With r2SCAN+rVV10, we obtain for PbCuAsS3 in Pmn2_1 a calculated band gap of 1.03 eV. Measurements on it find a band gap of 1.33 eV (295 K).
With PBE0, we obtain for CuZr7O16 in P1 (remark: the magnetic order is undecided) a maximum atomic magnetic moment μ_max of 1.09 Bohr magnetons, a magnetisation μ_0M of 0.00 T and a magnetic energy difference ΔE = E_other − E_FM (lowest-energy other order) of 0.0 meV per magnetic atom.
With r2SCAN+rVV10, we obtain for C6H4B2O4 in Pbca a mean atomic volume of 9.9 A^3/atom. Experiment gives C6H4B2O4 (Pbca) a volume of 10.49 Å³/atom (150 K, diffraction).
With r2SCAN+rVV10, we obtain for CuIn31Te16S32 in Cm a shear modulus of 12 GPa and a tensile modulus of 30 GPa.
Calculations on monoclinic lanthanum phosphate with r2SCAN meta-GGA yield a bulk modulus K of 116 GPa. Experimentally, LaPO4 (P21/c) has a bulk modulus of 125 GPa (single crystal, high-pressure single-crystal X-ray diffraction).
With r2SCAN+rVV10, we obtain for Y3Pt4Ga7 (100) in C2/m a surface formation energy of 1.52 J/m².
With the study of adsorption in HSE06+D4 (starting from r2SCAN+rVV10's structures), we obtain for Ag2HgSnTe4 (100) in I-4 an energy of adsorption of CO from the D4-corrected HSE06 hybrid functional of -0.46 eV.
Calculations on Hf15SbN8 in Imm2 with r2SCAN meta-GGA yield a formation energy per atom of -1.20 eV/atom.
Calculations on Sn7SbO16 (100) in Immm with r2SCAN meta-GGA yield a surface formation energy of 0.99 J/m².
Calculations on B2 CuBe (211) with r2SCAN meta-GGA yield a work function of 4.48 eV.
Calculations on a substitutional germanium impurity at the arsenic site (Ge_As) in xenotime-type dysprosium arsenate with the study of a defect in HSE06 (with r2SCAN's lattice and size correction) (remark: 4f levels left out) yield a HSE06 defect acceptor level above the VBM of 1.13 eV and a deepest defect level from the nearest band edge (HSE06) of 1.13 eV.
With r2SCAN meta-GGA, we obtain for Ta5Mo4Fe in P4/mmm a shear modulus of 80 GPa and a tensile modulus of 216 GPa.
Calculations on Zr3Sn2 (301) in P4/mbm with r2SCAN meta-GGA yield a surface formation energy of 1.50 J/m².
Calculations on Cd2ZnSe3 in Imm2 with derived from HSE06, and from the study of doping limits (r2SCAN, against HSE06's band edges) yield an energy difference between the n-type and p-type doping limits of 2.67 eV.
Calculations on Ba7SnW16O48 in Cm with r2SCAN meta-GGA yield a shear modulus of 41 GPa and a tensile modulus of 107 GPa.
Calculations on Sn2AsTe4 in C2/m with r2SCAN+rVV10 yield a formation energy per atom of -0.10 eV/atom.
Calculations on Nb4Sn3 in I4/mmm with r2SCAN meta-GGA yield a shear modulus of 72 GPa and a tensile modulus of 186 GPa.
Calculations on the (21-1) surface plane of CaNb2O6 (calcium metaniobate) in P2_1/c with r2SCAN meta-GGA yield a surface formation energy of 0.96 J/m².
Calculations on Fe5Ni4 (301) in I4/mmm with r2SCAN meta-GGA yield a surface formation energy of 2.23 J/m².
With r2SCAN meta-GGA, we obtain for SrGaAs (210) in Pnma (remark: on (210), next to As, Ga and Sr) a H2 dissociation barrier starting from the gas-phase molecule at the r2SCAN level of 0.49 eV, a dissociation barrier of adsorbed H2 (r2SCAN) of 0.58 eV and an energy of the H2 dissociation transition state with the r2SCAN functional of 0.49 eV.
Calculations on LaMg2Si2 (102) in P4/mmm with r2SCAN meta-GGA yield a surface formation energy of 1.19 J/m².
Calculations on MnCo5Al4 (10-17) in R-3m with r2SCAN meta-GGA yield a work function of 4.54 eV.
Calculations on Rb2In2B2P4O16(OH)2 in P-1 with r2SCAN meta-GGA yield a mass density of 3.72 g cm⁻³, an energy relative to competing phases of -13 meV per atom and a cohesive energy of 5.24 eV/atom.
Calculations on the (001) surface of HfVIr in Cmcm with r2SCAN meta-GGA yield a surface formation energy of 2.72 J/m².
With HSE06 hybrid DFT, we obtain for Ni16Ti7SiO32 in P-43m a formation energy per atom of -2.22 eV/atom.
With r2SCAN meta-GGA, we obtain for LaSc7In8Se16 in C2/m a calculated band gap of 0.49 eV.
With r2SCAN+rVV10, we obtain for CsNaS in P4/nmm a bulk modulus K of 25 GPa.
With r2SCAN meta-GGA, we obtain for NiAs-type MgTe in P63/mmc (temperature: 300, carriers: electrons, doping: 19) an AMSET n-type PF_best/PF_worst at 300 K and the optimal doping for the best axis of 1.4, a peak n-type ZT at 300 K with an assumed lattice thermal conductivity of 0.30, an electron deformation potential of 1.2 eV and a high-frequency dielectric constant used as input to AMSET of 7.6.
Calculations on Pb7Ga16CrTe16Se16 in C2 with HSEsol yield a mean atomic volume of 28.7 A^3/atom.
With r2SCAN, against HSE06's band edges, we obtain for vanadium on a lattice site in c-silicon an E_A − E_V of 0.54 eV and an ionization energy of the deepest defect level, measured from the nearer band edge of 0.54 eV.
With r2SCAN+rVV10, we obtain for Sc3Se2S in Immm a mass density of 4.66 g cm⁻³, an energy relative to competing phases of 48 meV per atom, a cohesive energy of 5.46 eV/atom and a N(E_F) of 0.50 per eV per atom.
Calculations on MgZr(BO3)2 in R-3 with r2SCAN+rVV10 yield a bulk modulus K of 154 GPa.